Simulation summary

According to LAK, CrWNi6 (space group P4/mmm, no. 123) (1 + 1 superlattice) (remark: doubtful: it includes the strain energy of another functional's geometry) has a formation energy of 0.28 eV/atom.

At the MS-PBEl level, L12 SnNi3 (space group Pm-3m) (remark: doubtful: it includes the strain energy of another functional's geometry) shows a formation energy of -0.20 eV/atom. Experimentally, SnNi3 (P63/mmc) has a formation enthalpy of -93.8 kJ/mol.

According to rMS-RPBEl, Pt2Ag (space group P-3m1, no. 164) has a formation energy of 0.01 eV/atom.

At the r²SCAN+D3(BJ) level, ordered Ta0.5Nb0.5Te2 (space group P3m1, no. 156) (4 + 4 superlattice) shows a formation energy of -0.46 eV/atom.

At the PBEsol level, Ca2MoWO8 (space group P2/c, no. 13) (2 + 2 superlattice) shows a formation energy of -2.64 eV/atom.

According to r2SCAN, WC-type TaC (space group P-6m2) has a formation energy of -0.28 eV/atom. In experiments on TaC (Fm-3m), the formation enthalpy is -35 kcal/mol (298 K).

At the r2SCAN level, PdSn4 (space group Ccce, no. 68) shows a formation energy of -0.15 eV/atom. In experiments on PdSn4 (Ccce), the formation enthalpy is -135 kJ/mol, or -0.2798 eV/atom.

At the LAK level, IrGe (space group Pnma, no. 62) shows a formation energy of -0.34 eV/atom. Measurements on it find a formation enthalpy of -0.343 eV per atom (by direct synthesis calorimetry).